First-principles data

compound  symmetry  system  theory  remark  result  experiment
orthorhombic WZr2  #65  -  DFT (PBE)  -  DOS within ~0.2 eV of EF 1.291 states/eV per atom  -
trigonal ordered Cd0.5Zn0.5S  #156  under biaxial strain of +1% in the (0001) plane  Stillinger-Weber (force field)  -  strain energy per atom 2.123 meV per atom; direction-averaged in-plane stress σip (positive for tension) 1.516 GPa  -
SnSi4C5  P3m1  -0.8% biaxial strain in the (0001) plane  GW (G0W0@PBE)  -  theoretical Eg 1.20 eV  -
Cd3ZnS2Se2  R3m  -1.5% biaxial strain in the (11-20) plane  PET-OMat-S (machine-learned potential)  -  strain energy per atom 3.130 meV per atom; direction-averaged in-plane stress σip (positive for tension) -1.276 GPa  -
hexagonal TaSiC2  #186  -  DFT-LDA  -  formation energy 0.11 eV atom⁻¹  -
rutile (TiO2)  -  -  DFT (PBEsol)  -  mean atomic volume 10.3 Å³ per atom  volume 10.41 Å³/atom (diffraction)
KCuH2O2  Amm2  -  SevenNet-l3i5 (machine-learned potential)  -  formation energy -0.70 eV atom⁻¹  -
trigonal SnZnAg2O4  #164  -  DFT-LDA  -  mean atomic volume 13.4 Å³ per atom  -
tetragonal PbGeP2  #122  -  DFT-LDA  doubtful: it includes the strain energy of another functional's geometry  formation energy 0.12 eV atom⁻¹  -
Ba2SrTi3O9  Pm  +1.6% biaxial strain in the (001) plane  DFT (PBE)  -  maximum first-shell bond length around strontium 3.074 Å; out-of-plane strain normal to (001) -2.308 %  -
Rb2Cu2Cl3Br3  Cm  +1% uniaxial strain along [100]  DFT (PBEsol)  -  mean atomic volume 25.8 Å³ per atom  -
orthorhombic SnTi2Ba3O9  #65  under biaxial strain of -1% in the (001) plane  DFT (PBE)  -  maximum first-shell bond length around titanium 2.059 Å; out-of-plane strain normal to (001) 0.734 %  -